Simulation summary

Compound	Space group	Method	Calculated HOMO-LUMO energy gap ΔE_HL [eV]	Highest spin moment of any atom [μ_B]	observed
Ni2Mo3O8	P63mc	HSE06	2.756	1.744	ordered moment 1.1 μB (hexagonal, polar honeycomb M2Mo3O8 type, single crystal, for Ni, 2 K, single-crystal neutron diffraction)